Within HSE06 hybrid DFT, tetragonal SrSnO₃ [I4/mcm] is found to have a computed bandgap energy of 3.50 eV. Experimentally, SrSnO3 (Pnma) has a band gap of 4.0 eV (approximate value).
Within B1WC, Mg5HgS4Se2 [P3m1] (-1.5% biaxial strain in the (11-20) plane) is found to have a computed bandgap energy of 2.19 eV.
Within r2SCAN meta-GGA, CoPd₃Sn₄ [P-3m1] is found to have a computed bandgap energy of 0.00 eV.
Within HSE06@PBE, MgZn₂S₃ [C222] is found to have a computed bandgap energy of 3.66 eV.
InAl3SbAs3 [P3m1] (-2% biaxial strain in the (0001) plane) was studied in DFT (PBEsol), where its computed bandgap energy equals 0.42 eV.
Within MS-B86bl, Ir₅Al [P4/mmm] is found to have a computed bandgap energy of 0.00 eV.
NbZrInAl [P4mm] was studied in HSE06 hybrid DFT, where its computed bandgap energy equals 0.00 eV.
Within DFT-LDA, Sc₃Nb₃Rh₄In₆ [Amm2] is found to have a computed bandgap energy of 0.00 eV.
Within r2SCAN meta-GGA, Y₂PtZnO₆ [R-3] is found to have a computed bandgap energy of 2.36 eV.
CoNi2Ge [P4/mmm] (on the lattice of CoNi2Sn) was studied in PBEsol+DMFT, where its computed bandgap energy equals 0.00 eV.
Within DFT (PBEsol), Pt₄Ni₃PdAu₄Ga₄ [I4mm] is found to have a computed bandgap energy of 0.00 eV.
K₂NaTa₃O₉ [P-3m1] (-2.4% (0001) biaxial strain, out-of-plane dimension fixed) was studied in MVS, where its computed bandgap energy equals 3.02 eV.
COSe [R3m] was studied in HSE06+D3, where its computed bandgap energy equals 5.30 eV.
Within r2SCAN meta-GGA, W2Ru5Al [Amm2] is found to have a computed bandgap energy of 0.00 eV.
Within GW (G₀W₀@r2SCAN), C₂H₂N₂S₂ [Pbca] (at 4.5 GPa) (remark: doubtful: the cells may differ in a second way, such as a distortion that only some of them made, so their differences needn't come from the stated change) is found to have a computed bandgap energy of 4.46 eV.
MgAl₂O₄ [R3m] (uniaxial strain ε = -3.6% along [11-20]) was studied in HSE06 hybrid DFT, where its computed bandgap energy equals 6.63 eV.
Within v2-sregTM, Ti₂Te₃ [R-3] is found to have a computed bandgap energy of 0.00 eV.
Cd₃ZnS₂Te₂ [R3m] was studied in HSE06 hybrid DFT, where its computed bandgap energy equals 0.96 eV.
Within B3PW91, N [P-1] (at 1 GPa) is found to have a computed bandgap energy of 8.76 eV. In experiments on N2 (Pa-3), the optical gap is 8.5 eV (film, 6 K, VUV absorption).
Within PBEsol+DMFT, TaTiNb₄Ge₄ [P4/m] is found to have a computed bandgap energy of 0.00 eV.
Within HISS, Ni5GeAs [P4/mmm] is found to have a computed bandgap energy of 0.00 eV.
Within PBEsol+D3, Rb₂AgLaCl₆ [Fm-3m] is found to have a computed bandgap energy of 3.28 eV.
GaAl₃P₃As [P3m1] was studied in HSE06 hybrid DFT, where its computed bandgap energy equals 2.29 eV.
Nb₄Mo₃Ni₂ [P-3m1] (same cell size and shape as Nb₄Mo₃Ru₂) was studied in HSE06 hybrid DFT, where its computed bandgap energy equals 0.00 eV.